First-principles data

According to r2SCAN+rVV10, La₆PtTe₂ [P6̄2m] has a formation enthalpy of -1.10 eV atom⁻¹.
At the r²SCAN level, HfPd₈ [I4/mmm] shows a formation enthalpy of -0.45 eV atom⁻¹.
At the r²SCAN level, PdGaO₂ [R3̄m] shows a formation enthalpy of -1.43 eV atom⁻¹.
According to r2SCAN+rVV10, RbHgCl₃ [C2/m] has a formation enthalpy of -1.43 eV atom⁻¹.
According to r²SCAN, LaCuAsP [I4/mmm] has a formation enthalpy of -1.03 eV atom⁻¹.
According to r²SCAN, ScPdP [P6̄2m] has a formation enthalpy of -1.32 eV atom⁻¹.
According to r²SCAN, LiPd₂Al₄ [R3̄m] has a formation enthalpy of -0.67 eV atom⁻¹.
In the lab, CuAl2O4 (Fd-3m) shows a formation enthalpy of -1824 kJ/mol (powder, DSC of the reaction with CO). At the r2SCAN+U level, CuAl₂O₄ [I4₁/amd] shows a formation enthalpy of -2.62 eV atom⁻¹.
According to r²SCAN, ScInSn [P2₁/c] has a formation enthalpy of -0.43 eV atom⁻¹.
At the r²SCAN level, Ag₂Se₂O₇ [C2/m] shows a formation enthalpy of -0.48 eV atom⁻¹.
According to r2SCAN+rVV10, Ba2In2As2P [C2/m] has a formation enthalpy of -0.90 eV atom⁻¹.
At the r²SCAN level, Ta₄ZnGeC₂ [P6̄m2] shows a formation enthalpy of -0.47 eV atom⁻¹.
At the r²SCAN level, Pd₄BiSb [C2/m] shows a formation enthalpy of -0.30 eV atom⁻¹.
At the r²SCAN level, ZrVSb [I4/mmm] shows a formation enthalpy of -0.57 eV atom⁻¹.
At the r2SCAN+rVV10 level, Ba₄SiI₃ [P2/c] shows a formation enthalpy of -1.41 eV atom⁻¹.
According to r2SCAN+U+rVV10, (NH₄)₂Fe(C₂O₄)Cl₃·2H₂O [P2₁/m] has a formation enthalpy of -0.94 eV atom⁻¹.
At the r²SCAN level, CaPt₅As₂ [Immm] shows a formation enthalpy of -0.53 eV atom⁻¹.
At the r²SCAN level, FeNi4Pd [C2/m] shows a formation enthalpy of -0.05 eV atom⁻¹.
According to r²SCAN, BaRh2GaP [I4mm] has a formation enthalpy of -0.98 eV atom⁻¹.
According to r²SCAN, Pd₇Al [Fm3̄m] has a formation enthalpy of -0.31 eV atom⁻¹.
At the r²SCAN level, NiPt₅ [P4/mmm] shows a formation enthalpy of -0.06 eV atom⁻¹.
According to r2SCAN+U, NiSnF₆ [C2/m] has a formation enthalpy of -2.58 eV atom⁻¹.
According to r²SCAN, Sc₄AsO₂ [Cccm] has a formation enthalpy of -2.20 eV atom⁻¹.
According to r²SCAN, BaMgPd₂ [Pmmn] has a formation enthalpy of -0.58 eV atom⁻¹.